First-principles data

[PET-OMAD-S (machine-learned potential)] MgAu2SnSe4 in C2/m: modulus of rigidity (Hill average) = 15.03 GPa, Hill-averaged Young's modulus = 41.17 GPa, ν_H = 0.370, isotropic aggregate V_P = 3.081 km s⁻¹, transverse acoustic velocity v_T in polycrystalline form = 1.401 km s⁻¹, elastic-constant Debye temperature T_D = 165.1 K
[GW (G0W0 from PBE)] LaLuO3 in P3m1, at 4 GPa (remark: doubtful: the result may have an error that comes from the set-up or the analysis): calculated minimum direct band gap = 5.345 eV [experiment: LaLuO3 (perovskite, Pnma) at ambient pressure: optical gap 5.6 eV]
[LDA] rock-salt yttrium arsenide (remark: without LO-TO splitting): highest optical phonon frequency at Γ = 195 1/cm
[optB86b-vdW] TiAl in P-6m2: mean density of states in a window of roughly ±0.2 eV centred on E_F = 1.227 states/eV per atom, average Fermi velocity = 2.947 10⁵ m/s
[PBE+U] Rb2Ni3GeF12 in R-3m: magnetization M = 0.1 μ_B/atom
[CHGNet 0.3.0 (machine-learned potential)] Sr2TiNbO6 in P4/mmm, no. 123, under biaxial strain of -0.8% in the (100) plane: E_strain = 1.569 meV/atom, direction-averaged in-plane stress σ_ip (positive for tension) = -2.446 GPa
[r2SCAN] Ru3Rh in P-6m2: mean density of states in a window of roughly ±0.2 eV centred on E_F = 0.829 states/eV per atom, average Fermi velocity = 5.573 10⁵ m/s, modulus of rigidity (Hill average) = 177.4 GPa, Hill-averaged Young's modulus = 449.6 GPa, single-crystal elastic constant C11 = 577.9 GPa, single-crystal elastic constant C12 = 198.2 GPa
[r2SCAN+D3(BJ)] AlB4N3As2 in Cm, at 1 GPa: longest B bond length in the first coordination shell = 1.517 angstrom, volumetric change = -3.233 %
[LAK] ordered Sc0.75In0.25N in Pmmm, no. 47: calculated minimum direct band gap = 1.333 eV
[r2SCAN] rock-salt InSb in Fm-3m: average volume per atom = 28 A^3/atom [experiment: InSb (F-43m): volume 33.98 Å³/atom (diffraction)]
[PET-OMat-S (machine-learned potential)] zinc-blende ZnS in F-43m, no. 216, under biaxial strain of -3.6% in the (001) plane: lowest zone-centre optic mode frequency (negative when imaginary) = 271.4 1/cm
[AM05] CoCu5Sn6 in R-3, no. 148, under biaxial strain of +1.5% in the (0001) plane: mean density of states in a window of roughly ±0.4 eV centred on E_F = 0.486 states/eV per atom
[PET-OMAD-S (machine-learned potential)] germanium monosulfide (GeS) in R3m, no. 160: average volume per atom = 19 A^3/atom [experiment: GeS (Pnma): volume 20.54 Å³/atom (diffraction)]
[HSE06@PBE] 2H-tungsten diselenide, -4.5% axial strain in the [0001] direction: calculated band gap E_g = 1.0 eV [experiment: unstrained WSe2 (2H, P63/mmc): band gap 1.2 eV]
[PET-MAD-S 1.6 (machine-learned potential)] calcite-type indium borate, under biaxial strain of -0.5% in the (0001) plane: E_strain = 0.520 meV/atom, direction-averaged in-plane stress σ_ip (positive for tension) = -1.589 GPa
[r2SCAN] ordered SnSe0.25Te0.75 in P4/mmm, no. 123, lattice fixed to that of Ge4SeTe3: mean distance to the closest neighbouring atom = 2.907 angstrom, mean distance d_avg of the 6 nearest atoms from the Sn site = 2.947 angstrom